First-principles data

| formula | symmetry | system | method | remark | result | measured |
|---|---|---|---|---|---|---|
| α-SrCN2 | Pnma | - | DFT-HSE06 | - | calculated minimum vertical gap between the valence and conduction bands 5.48 eV; calculated Eg (with SOC) 4.84 eV | - |
| Ca₃Ga₂O₆ | #14 | - | DFT-HSE06 | - | total magnetic moment per atom 0.00 Bohr magnetons per atom | - |
| angelellite (Fe₄O₃(AsO₄)₂) | - | - | r2SCAN+U, by a search for non-collinear orders | - | net moment μ_net with unconstrained spin directions 0.00 μB per formula unit | - |
| SrWN₃ | #12 | - | DFT-r2SCAN | - | G 44 GPa; Young modulus 115 GPa | - |
| Zn2Si2AsP3 | C2 | - | derived from G₀W₀@HSE06 | - | G0W0 correction to the HSE06 band gap 0.30 eV | - |
| Na2GaH5 | I41/amd | - | r2SCAN+rVV10 | - | formation energy per atom -0.17 eV atom⁻¹ | - |
| paraelectric K₂SeO₄ | - | (001) slab | DFT-r2SCAN | - | surface energy 0.27 J/m² | - |
| SrMgF₄ | #36 | - | AFQMC on the volume (with the RPA's size correction) | - | bulk modulus from auxiliary-field quantum Monte Carlo 70.7 GPa; AFQMC equilibrium volume 13.32 Å³ per atom; volume correction ΔV/V from AFQMC 0.4 % | SrMgF4 (P21): volume = 13.31 Å³/atom (298 K, diffraction) |
| Ti₆Fe₇Al₁₆ | #225 | - | DFT-r2SCAN | - | mean atomic volume 14.4 Å³ per atom | - |
| Na₂Ti₄O₉ | #12 | - | r2SCAN+DMFT at 600 K | - | proportion of the DMFT states at the poorer bandgap edge belonging to one kind of magnetic ion 0.00 % | - |
| Cu₂TeS | #29 | (001) slab | DFT-r2SCAN | - | surface energy 0.30 J/m² | - |
| Bi₂Sn₃Se₆ | #62 | - | optB86b-vdW | - | density 6.64 g/cm^3; energy above the lowest-energy combination of other phases 18 meV per atom | Bi2Sn3Se6 (orthorhombic): density = 6.883 g/cm³ (calculated from X-ray cell) |
| Pt₂Bi₃Sb | #4 | (20-1) slab | r2SCAN+rVV10 | - | WF 4.57 eV | - |
| Ti₂Al | #194 | (21-30) slab | DFT-r2SCAN | - | WF 4.15 eV | - |
| Sc₄P₃Te | #194 | - | DFT-r2SCAN | - | calculated electronic band gap 0.00 eV | - |
| Ca₂Ni₃O₈ | #12 | - | r2SCAN+rVV10 | - | formation energy per atom -1.75 eV atom⁻¹ | - |
| CF₄ | #15 | (20-1) slab | r2SCAN+D4 | - | surface energy 0.07 J/m² | - |
| CaMg₃(CO₃)₄ | #155 | - | DFT-r2SCAN | - | mean atomic volume 10.1 Å³ per atom | volume = 10.19 Å³/atom (diffraction) |
| Ru₇IrO₁₆ | #71 | - | DFT-r2SCAN | - | formation energy per atom -1.17 eV atom⁻¹ | - |
| MoZn₇ | #225 | - | DFT-r2SCAN | - | calculated electronic band gap 0.00 eV | - |
| orthorhombic MnNiGe | #62 | - | DFT-r2SCAN | the magnetic order is undecided | maximum atomic magnetic moment μ_max 3.54 μB; saturation magnetization 0.98 T; absolute DOS spin polarization at EF 3 %; energy by which FM order is favored over the best competing order 4 meV per magnetic atom | - |
| TlV₄O₈ | #8 | - | r2SCAN+U | - | incompressibility 155 GPa | - |
| V₆O₁₃ | #12 | - | r2SCAN+U | - | density 3.92 g/cm^3; energy above the lowest-energy combination of other phases -5 meV per atom; DOS(EF) 0.10 per eV per atom | density = 3.92 g/cm³ |
| Mn5Co2 | R-3m | (11-20) surface | DFT-r2SCAN | - | surface energy 2.05 J/m² | - |